Simulation summary

r2SCAN gives MoPt₃ (R3̄m) an atomic volume of 15.3 Å³ per atom.

PET-OMat-S (machine-learned potential) gives MnZnF₄ (C2/c) an energy relative to the P1̄ phase of 48.55 meV per atom.

r2SCAN predicts that Mg4GaSn5 (P4/mmm) (+3% uniaxial strain along [110]) has a reflectivity R(λ = 589 nm) of 71.45 %, a n(193 nm) of 0.233 and an imaginary part of the refractive index at 193 nm of 2.038.

optPBE-vdW gives Te2PtS6 (C2/m) a calculated electronic band gap of 0.57 eV.

optB88-vdW gives C₂Cl₃N (P2₁/c) (at 1.5 GPa) a calculated minimum direct band gap of 4.202 eV.

PET-MAD-S 1.6+D3(BJ) (machine-learned potential) predicts that LuClAt2 (R3m) has a lowest optical phonon frequency at Γ (imaginary shown as negative) of 45.22 cm^-1.

r2SCAN predicts that LaAg₆Si₂ (P4/mmm) has a bulk modulus B of 97 GPa.

PET-OMat-S (machine-learned potential) predicts that Ti2SnP (P63/mmc) has a bulk modulus B of 105 GPa.

LDA predicts that BaMgF₄ (Cmcm) (+3% uniaxial strain along [010], other dimensions held) has a calculated electronic band gap of 6.49 eV. Experimentally, unstrained BaMgF4 (Cmc21) has an optical gap of 9.5 eV (absorption onset from transmission and excitation spectra).

r2SCAN+rVV10 gives CrBi₃Se₆S₂ (C2/m) (on the lattice of CrSb3Se6S2) a near-Fermi-level density of states (DOS, window half-width ≈ 0.4 eV) of 0.465 states/eV per atom, a spin polarization near the Fermi level of 11.44 % and a max. atomic spin moment ms of 2.782 μB.

HSE06 predicts that MgCd3S4 (R3m) has a calculated minimum direct band gap of 2.480 eV.

optB88-vdW gives CdI2-type HfSe₂ a calculated minimum direct band gap of 1.384 eV. Experiment gives it a smallest direct gap of 2.02 eV (1T, reflectivity).